We ran DFT-r2SCAN on a (110)-oriented surface of Ca1 Co1 H6 Na1 (F4̄3m) (7.3 Å thick film) and found that its electron affinity is 2.57 eV.
When a neutral Br vacancy (site 2 of 3) in La4Br5Cl (C2/m) (30-atom cell) is calculated with TM, the average DOS within approximately ±0.4 eV of the Fermi level is 0.577 states/eV per atom.
When the (110) surface of MgYHgTl (F-43m) (10.2 Å film) is calculated with DFT-HSE06, the computed band gap is 0.00 eV.
When P substituting for N (next to 2 Fe) in Ac2FeN3 (Immm) (1 in 18) is calculated with DFT-HSE06 (remark: doubtful: the moment doesn't fit the electron count, so bands are partly filled on this k-mesh), the computed largest energy gap near the Fermi level is 0.272 eV, the computed ε(lowest unoccupied) − ε(highest occupied) is 0.000 eV, the total spin magnetic moment of the cell is 1 Bohr magnetons and the maximum atom-resolved spin moment is 3.391 Bohr magnetons.
We ran DFT-HSE06 on a (100)-oriented surface of Cd1 Li1 P1 Se4 (I4̄) (9.3 Å thick film) and found that its computed band gap is 2.97 eV.
When a (001)-oriented surface of Ga1 Mg8 (I4/mmm) (8.8 Å thick film) is calculated with DFT-HSE06 (remark: doubtful: it includes the strain energy of another functional's geometry), the surface formation energy is 0.76 J/m2.
When La2 Na1 O6 Ru1 (P2₁/c) is calculated with AM05 (remark: not the ground state), the maximum atom-resolved spin moment is 1.896 Bohr magnetons. Measurements on it find an ordered moment of 1.87 μB (for Ru, at 4 K, by neutron diffraction, on a powder).
We ran DFT-PBEsol on Co substituting for Ni in Pd3Ni (I4/mmm) (1 in 8) and found that its substitution energy E_sub is -0.03 eV.